DFT results

[r2SCAN] LuSn2 (space group Cmcm, No. 63): lattice parameter a = 4.332 Å, lattice parameter b = 16.18 Å, lattice parameter c = 4.282 Å, ρ_calc = 9.124 g cm⁻³, mean distance to the closest neighbouring atom = 3.037 Å, minimum interatomic distance = 2.964 Å
[HSE06] BaMg2TeS2 (space group Immm): volume per atom = 26.2 Å3/atom
[PBEsol] SrCeI4(100) slab (space group C2/c, No. 15), d_slab = 4.2 Å: electron spin polarization in an energy window around EF = 99.87 %, max. atomic spin moment ms = 1.526 Bohr magnetons
[r2SCAN+rVV10] La2SnI2 (space group R-3m), Bi substituting for La, 1 in 14: computed width of the largest electronic gap close to EF = 0.505 eV, computed electronic gap between occupied and empty levels = 0.505 eV
[r2SCAN+rVV10] CdIn2O4 (space group I41/amd, No. 141), vanadium on the Cd site, substituted fraction x = 1/4 (remark: doubtful: the moment doesn't fit the electron count, so bands are partly filled on this k-mesh): net spin magnetization integrated over the cell = 2.111 Bohr magnetons, max. atomic spin moment ms = 1.652 Bohr magnetons
[PBEsol] ScPdAuAg (space group I-4m2, No. 119), neutral H interstitial, 32-atom host supercell: near-Fermi-level density of states (DOS, window half-width ≈ 0.4 eV) = 0.338 states/eV per atom
[PET-MAD-S 1.6 (machine-learned potential)] LaAl2Ge2 (space group P-3m1, No. 164): volume per atom = 22.4 Å3/atom; vs experiment: volume 22.43 Å³/atom (diffraction)
[r2SCAN] WIrRh (space group P21/m), (010) surface, 8.7 Å film: surface energy per unit area = 2.74 J/m²
[r2SCAN] ZrTa5C6 (space group Cmmm), (010) surface, 20.1 Å film: computed Eg = 0.00 eV
[M06-SX] ZnSiO3 (space group Ibam, No. 72), Sn on the Si site, 12.5% Sn doping: computed width of the largest electronic gap close to EF = 5.208 eV, computed electronic gap between occupied and empty levels = 5.208 eV
[HSE12] V4AgGaC2(11-20) slab (space group P-6m2, No. 187), d_slab = 5.8 Å (remark: doubtful: it includes the strain energy of another functional's geometry): surface energy per unit area = 2.63 J/m²
[SOGGA11] LuSb5TeO12 (space group P1, No. 1) (remark: doubtful: it includes the strain energy of another functional's geometry): ΔH_mix relative to Sb6TeO12 (R-3) and Lu6TeO12 (R-3) = 54.45 meV per atom
[r2SCAN] YFe2Ge2 (space group I4/mmm, No. 139): near-Fermi-level density of states (DOS, window half-width ≈ 0.4 eV) = 0.647 states/eV per atom, electron spin polarization in an energy window around EF = -35.37 %, max. atomic spin moment ms = 2.391 Bohr magnetons
[r2SCAN] Pd2Au5Hg2 (space group C2/m, No. 12): volume per atom = 17.7 Å3/atom
[BEEF-vdW] AlN (space group Fm-3m), Zn substituting for Al, 1 in 16 (remark: doubtful): net spin magnetization integrated over the cell = 0.313 Bohr magnetons, max. atomic spin moment ms = 0.022 Bohr magnetons
[vdW-DF2] Ca9In3O2 (space group P-3m1, No. 164), Ge on the In site (site 2 of 2), substituted fraction x = 1/6: near-Fermi-level density of states (DOS, window half-width ≈ 0.4 eV) = 0.653 states/eV per atom
[r2SCAN] Ag2HgSiSe4(100) slab (space group I-42m, No. 121), d_slab = 8.8 Å: surface energy per unit area = 0.48 J/m²
[r2SCAN] AgCu2PS4 (space group Pmn21, No. 31), Br on the S site (site 1 of 3), substituted fraction x = 1/16: net spin magnetization integrated over the cell = 1 Bohr magnetons, max. atomic spin moment ms = 0.188 Bohr magnetons
[mTASK] Na2PtS2(010) slab (space group Immm, No. 71), d_slab = 13.2 Å: CBM depth below vacuum = 3.48 eV
[HSE06] InAlB2N4 (space group Pmm2, No. 25), neutral Al vacancy defect, 32-atom host supercell (remark: doubtful): computed width of the largest electronic gap close to EF = 1.376 eV
[PBEsol] Na5AsO4Te (space group P4/nmm, No. 129): shear modulus (VRH average) = 14.65 GPa, Young's modulus (Voigt–Reuss–Hill average) = 38.05 GPa, C11 = 50.38 GPa, C12 = 26.80 GPa, C13 = 23.80 GPa, C33 = 37.98 GPa
[optB88-vdW] Ca5PdAg4 (space group P4/mmm), (101) surface, 7.1 Å film (remark: doubtful: it includes the strain energy of another functional's geometry): surface energy per unit area = 0.84 J/m²
[HSE03] La8CuSn2 (space group P-1, No. 2): near-Fermi-level density of states (DOS, window half-width ≈ 0.4 eV) = 0.908 states/eV per atom
[HSE06] PbSnO3 (space group R-3), Bi substituting for Sn, 1 in 8: computed width of the largest electronic gap close to EF = 1.615 eV, computed electronic gap between occupied and empty levels = 1.098 eV, net spin magnetization integrated over the cell = 1 Bohr magnetons, max. atomic spin moment ms = 0.165 Bohr magnetons; vs experiment: undoped PbSnO3 (Fd-3m): band gap 2.8 eV (powder, UV-vis diffuse reflectance)